Simulation summary

[vdW-DF-cx] CaZnAl (P4/nmm): formation enthalpy = -0.27 eV per atom
[HSE06+D3] SiH (R-3m): mean atomic volume = 16.8 Å³ per atom [experiment: SiH (P-3m1): volume 17.15 Å³/atom (diffraction)]
[HSE] 4H-ZnS (P63mc), +3.6% biaxial strain in the (0001) plane, other dimensions held: calculated band gap E_g = 3.10 eV [experiment: unstrained ZnS (4H, P63mc): band gap 3.85 eV]
[r²SCAN] GaPbIO6 (P312): formation enthalpy = -1.11 eV per atom
[SevenNet-0 (machine-learned potential)] MgCu2SiS2Se2 (Fmm2) (remark: without LO-TO splitting): top zone-centre optical mode = 419 cm⁻¹
[MACE-MPA-0 (machine-learned potential)] Cu3SbTe4 (C2/m): formation enthalpy = -0.01 eV per atom
[DD-RSH-CAM] CsRb3H4Se4 (P1): calculated band gap E_g = 5.24 eV
[r²SCAN] cubic diamond (carbon), under biaxial strain of +2.4% in the (110) plane: theoretical density = 3.372 g/cm3, average nearest-neighbor distance = 1.553 Å, shortest C nearest-neighbour distance = 1.553 Å, longest C–neighbour distance in the first coordination sphere = 1.580 Å, lattice strain perpendicular to the (110) planes = -0.254 % [experiment: unstrained C (diamond, Fd-3m): density 3.52 g/cm³ (CVD)]